{"formula": "Li2BaSrBi2", "sg": "C2/m", "xc": "LC-ωPBE", "GH [GPa]": 27.74, "VRH-averaged elastic modulus E [GPa]": 65.41, "polycrystalline Poisson's ratio ν (Hill average)": 0.179, "polycrystalline longitudinal elastic wave velocity vl [km s⁻¹]": 3.451, "transverse acoustic velocity vT in polycrystalline form [km s⁻¹]": 2.158, "Debye temperature (elastic) [K]": 226.5}
{"formula": "ZnCd7S5Se3", "sg": "P3m1", "case": "neutral Cd interstitial, 48-atom supercell, referenced to the pure elements", "xc": "optB86b-vdW", "remark": "doubtful: it includes the strain energy of another functional's geometry", "formation enthalpy [eV]": 1.9}
{"formula": "Al3AgTi2", "sg": "Cmmm", "xc": "HSE06", "mean density of states in a window of roughly ±0.2 eV centred on EF [states/eV per atom]": 0.308}
{"formula": "Ti2Ru", "sg": "I4/mmm", "case": "(100) surface, 6.1 Å film", "xc": "r2SCAN", "vacuum work function [eV]": 3.6}
{"formula": "Cu2SiS3", "sg": "Cmc21", "case": "(110) surface, 5.4 Å film", "measured": "bulk Cu2SiS3 (Cc): band gap 2.56 eV (powder)", "xc": "EV93", "calculated band gap [eV]": 1.1}
{"formula": "MoW2Nb2", "sg": "Fmm2", "case": "(010) face, 4.5 Å thick film", "xc": "r2SCAN", "vacuum work function [eV]": 4.5}
{"formula": "Y8P3Se4S", "sg": "R-3m", "case": "neutral Y vacancy (next to 2 P, 1 S and 3 Se), 32-atom cell, from the pure elements", "xc": "vdW-DF-C09", "remark": "doubtful: it includes the strain energy of another functional's geometry", "formation enthalpy [eV]": 2.9}
{"formula": "CdTlBr3", "sg": "Pnma", "case": "(010) face, 4.1 Å thick film", "xc": "N12", "electron affinity χ [eV]": 2.8}
{"formula": "Na4BrI3", "sg": "Pm-3m", "case": "neutral Br vacancy, 32-atom cell", "xc": "PBEsol", "net spin magnetisation per cell [Bohr magnetons]": 0.926, "highest spin magnetic moment among all atomic sites [Bohr magnetons]": 0.007}
{"formula": "Mo3NbAs6", "sg": "Cm", "xc": "r2SCAN", "mean density of states in a window of roughly ±0.4 eV centred on EF [states/eV per atom]": 0.408, "energy of mixing ΔE_mix (reference states: Mo2As3 and Nb2As3, both in space group C2/m) [meV atom⁻¹]": -6.237}
{"formula": "Zn2CdMgSeS3", "sg": "Cm", "xc": "LDA", "calculated band gap [eV]": 1.2}
{"formula": "Ir5Co", "sg": "P-62m", "case": "(10-10) surface, 8.1 Å film", "xc": "r2SCAN", "remark": "not the ground state; doubtful", "vacuum work function [eV]": 5.0}
{"formula": "Pd2YSb", "case": "film with its surfaces parallel to the (11-20) planes, thickness t ≈ 11 Å (ordered-cell indices), Ni substitution at the outermost Pd sites", "xc": "SG4", "vacuum work function [eV]": 3.8}
{"formula": "Fe9HfSc2", "sg": "R-3m", "case": "neutral Fe-on-Sc antisite, 36-site supercell", "xc": "r2SCAN", "mean density of states in a window of roughly ±0.4 eV centred on EF [states/eV per atom]": 0.594, "spin polarization near the Fermi level [%]": -15.95, "net spin magnetisation per cell [Bohr magnetons]": 56.76, "highest spin magnetic moment among all atomic sites [Bohr magnetons]": 2.990}
{"formula": "Cu3AsTe4", "sg": "Pmn21", "case": "(110) surface, 10.9 Å film", "xc": "PBEsol", "vacuum work function [eV]": 5.1}
{"formula": "ZrHfS6", "case": "free-standing 2D crystal", "xc": "HSE06", "remark": "doubtful", "valence band maximum below the vacuum level [eV]": 6.6}
{"formula": "Al4As3Sb", "sg": "Pm", "xc": "GFN1-xTB (tight binding)", "volume [Å^3/atom]": 22}
{"formula": "HfBa2Se4", "sg": "I4/mmm", "xc": "r2SCAN", "remark": "doubtful", "me* [mₑ]": 0.24}
{"formula": "Zn2Hg2SeTe3", "sg": "P-4m2", "case": "Cl substituting for Te (next to 2 Hg and 2 Zn), 1/12 substitution", "xc": "vdW-DF3-opt1", "remark": "doubtful: it includes the strain energy of another functional's geometry", "substitutional energy [eV]": -0.3}
{"formula": "LaRh6In5", "sg": "Cmmm", "case": "neutral In vacancy (site 3 of 3), 36-atom cell", "xc": "r2SCAN", "mean density of states in a window of roughly ±0.4 eV centred on EF [states/eV per atom]": 0.356}
{"formula": "HoPtSb", "sg": "F-43m", "case": "neutral Sb vacancy, 24-atom cell, from the pure elements", "xc": "PBEsol", "formation enthalpy [eV]": 2.9}
{"formula": "Zn4HgSTe4", "sg": "R3m", "xc": "HSE06", "calculated direct gap Eg,dir [eV]": 0.701}
{"formula": "AlB2-type ScB2", "case": "Ga substituting for Sc, dopant: Ga, 5.56%", "xc": "HISS", "mean density of states in a window of roughly ±0.4 eV centred on EF [states/eV per atom]": 0.194}
{"formula": "LaYAgZn", "sg": "P4mm", "xc": "HISS+SOC", "mean density of states in a window of roughly ±0.2 eV centred on EF [states/eV per atom]": 0.666, "mean Fermi speed [10⁵ m/s]": 3.619}
{"formula": "Al6Au3Co", "sg": "P3m1", "xc": "r²SCAN+rVV10", "mean density of states in a window of roughly ±0.4 eV centred on EF [states/eV per atom]": 0.219}
{"formula": "AlCoIrMn", "sg": "F-43m", "xc": "PBEsol", "net magnetic moment μ [μB per atom]": 1.0}
{"formula": "Heusler SnPd2Er", "case": "(110) face, 4.7 Å thick film", "xc": "PBEsol", "average nearest-neighbor distance [Å]": 2.726, "distance between the top and bottom atomic planes of the slab [Å]": 2.946, "smallest interatomic separation [Å]": 2.708}
{"formula": "D024 TiPd3", "sg": "P63/mmc", "case": "Au substituting for Pd (site 1 of 2), 1 in 36", "xc": "r2SCAN", "mean density of states in a window of roughly ±0.4 eV centred on EF [states/eV per atom]": 0.513}
{"formula": "Zn2AuNi3", "sg": "P4/mmm", "xc": "vdW-DF-cx", "remark": "doubtful: it includes the strain energy of another functional's geometry", "formation energy from the elements [eV/atom]": -0.2}
{"formula": "ZnHfN2", "sg": "R-3m", "xc": "PBEsol", "remark": "without LO-TO splitting", "highest-frequency Γ mode without LO–TO splitting [cm-1]": 812}
{"formula": "KH3O2", "sg": "P21/c", "case": "Ba substituting for K, 1/8 substitution", "xc": "r2SCAN", "substitutional energy [eV]": 0.9}
{"formula": "VNb2C2", "sg": "C2/m", "case": "(001) face, 16.5 Å thick film", "xc": "r²SCAN+D3(BJ)-ATM+SOC", "surface energy γ [J m⁻²]": 3.0}